{"formula": "calcite-type strontium carbonate", "case": "+1.5% uniaxial strain along [1-100]", "lab value": "unstrained SrCO3 (Pnma): volume 12.95 Å³/atom (diffraction)", "xc": "r2SCAN", "volume [Å³/atom]": 14.5}
{"formula": "Si2AsP", "case": "sheet, +4% biaxial strain in its plane", "xc": "LDA", "remark": "doubtful", "electron affinity [eV]": 4.50}
{"formula": "ThAu2", "sg": "P6/mmm", "case": "at 3 GPa", "xc": "WC", "density of states within about 0.2 eV of the Fermi level [states/eV per atom]": 0.606, "mean Fermi velocity [10⁵ m/s]": 4.902}
{"formula": "CdHgSnS₄ (cadmium mercury tin sulfide)", "sg": "No. 82", "xc": "GLLB-SC", "calculated smallest direct gap [eV]": 2.087}